First-principles data

When ZrVRu2 (#123) is calculated with DFT-LDA, the electronic density of states near the Fermi level (within about 0.2 eV) is 1.252 states/eV per atom, the mean Fermi speed is 2.810 10⁵ m/s, the highest spin moment of any atom is 0.000 μ_B and the spin polarization ratio near the Fermi energy is 24.81 %. When CrW2Ni9 (#164) is calculated with DFT (PBEsol), the incompressibility is 244 GPa. We ran DFT (PBEsol) on Y2PdAg (Fm-3m) and found that its electronic density of states near the Fermi level (within about 0.2 eV) is 0.717 states/eV per atom, its mean Fermi speed is 5.130 10⁵ m/s, its G_VRH is 30.20 GPa, its VRH Young's modulus is 81.31 GPa, its elastic constant C11 is 123.0 GPa and its elastic constant C12 is 70.56 GPa. When Ba3Lu2S6 (#139) is calculated with r²SCAN+D3(BJ)-ATM, the formation energy from the elements is -2.4 eV per atom. We ran PET-OMat-S (machine-learned potential) on Na2LiSbS4 (#111) and found that its formation energy from the elements is -0.8 eV per atom. When tungsten tetraboride (#194) is calculated with hybrid DFT (HSE06), the volume per atom is 8 Å^3/atom. We ran r²SCAN+rVV10 on scandium(III) selenide (#166) and found that its direction-averaged hole mass mh (harmonic mean) is 0.733 mₑ. When PbMn2O6 (#162) is calculated with DFT (r2SCAN) (remark: not the ground state), the highest spin moment of any atom is 2.589 μ_B. When SrIrAl4Si2 (P4/mmm) is calculated with HISS+SOC, the volume per atom is 18 Å^3/atom. When Sc2InYN4 (#12) is calculated with PET-OMat-S (machine-learned potential), the G_VRH is 107.7 GPa, the VRH Young's modulus is 267.1 GPa, the ν (Hill average) is 0.241, the speed of sound (longitudinal, polycrystalline) is 7.428 km s⁻¹, the transverse wave speed cT in a polycrystalline solid is 4.341 km s⁻¹ and the Debye temperature from elastic constants is 614.2 K. When TaNbPdNi (P4mm) is calculated with DFT (PBEsol), the formation energy from the elements is -0.3 eV per atom. When Mg2Hg2Se3Te (R3m) (+1% biaxial strain in the (11-20) plane) is calculated with r²SCANh, the theoretical Eg is 0.8 eV. When TaRu3Al2 (#65) is calculated with DFT (PBEsol), the lowest q = 0 optical phonon frequency ν_opt (minus sign if imaginary) is 114.5 1/cm, the λ is 0.182 and the electron mean free path λ (300 K) is 19.49 nm. When Ba2InO3F (P4/nmm) (+2% biaxial strain in the (001) plane) is calculated with DFT (r2SCAN), the lowest q = 0 optical phonon frequency ν_opt (minus sign if imaginary) is 41.21 1/cm, the one-third of the trace of the high-frequency dielectric tensor is 3.620, the polarization-averaged long-wavelength refractive index is 1.903 and the birefringence (ne − no) is -0.051. We ran MACE-MPA-0 (machine-learned potential) on Ta2Ti3Ni (#166) and found that its incompressibility is 136 GPa. We ran DFT (r2SCAN) on KB3S5 (#1) and found that its electron band mass is 1.06 mₑ. We ran r²SCAN+D3(BJ) on TaNbCTe2 (#12) and found that its mean distance between the tellurium site and the 3 closest atoms is 2.817 Å. We ran DFT (r2SCAN) on In3PS3 (#8) and found that its lowest q = 0 optical phonon frequency ν_opt (minus sign if imaginary) is 40.75 1/cm. We ran MACE-MPA-0 (machine-learned potential) on NbNi2Si2 (#139) and found that its formation energy from the elements is -0.6 eV per atom. When SrOCl (C2/m) is calculated with MACE-MPA-0+D3(BJ) (machine-learned potential) (remark: without LO-TO splitting), the highest optical phonon frequency at Γ is 898 1/cm. When Cu2CdSiS2Te2 (#42) is calculated with DFT (PBEsol), the theoretical Eg is 0.3 eV. When SrTiPt2Ga (I-4m2) is calculated with DFT (r2SCAN) (remark: without LO-TO splitting), the highest optical phonon frequency at Γ is 247 1/cm. We ran DFT (PBEsol) on PbBi2TiO6 (#146) and found that its volume per atom is 15 Å^3/atom. We ran rVV10 on HfSnSe3S (#8) and found that its volume per atom is 26 Å^3/atom. We ran r²SCAN+rVV10 on boron nitride (#42) (-2% (010) biaxial strain) and found that its longest B bond length in the first coordination shell is 1.416 Å and its strain along the (010) plane normal is -0.209 %. When ScCoFeGe2 (F222) is calculated with MS2 (remark: doubtful: a missing or small moment may come from starting with too little spin, or none), the electronic density of states near the Fermi level (within about 0.4 eV) is 0.591 states/eV per atom. We ran optPBE-vdW on ordered Cd0.25Hg0.375Zn0.375Se (#156) and found that its volume per atom is 28 Å^3/atom. When V2PtS2Se4 (#156) is calculated with r²SCAN+rVV10, the lowest q = 0 optical phonon frequency ν_opt (minus sign if imaginary) is -78.66 1/cm. When Pd6Cu2AgZn3 (#2) is calculated with DFT (PBEsol), the formation energy from the elements is -0.3 eV per atom. We ran r²SCAN+D3(BJ)-ATM on BaSrCa2O4 (P4/mmm) (remark: doubtful: the cell and its end members may not have kept one structure) and found that its ΔH_mix relative to BaSr3O4 (Pm-3m) and BaCa3O4 (Pm-3m) is 17.08 meV atom⁻¹. When Rb2YScS4 (#164) is calculated with hybrid DFT (HSE06), the theoretical minimum direct band gap is 3.726 eV. When B20 nickel monosilicide (#198) (uniaxial [001] strain of +2.4%) is calculated with DFT (PBEsol), the volume per atom is 11 Å^3/atom. In the lab, unstrained NiSi (Pnma) shows a volume of 12.09 Å³/atom (diffraction).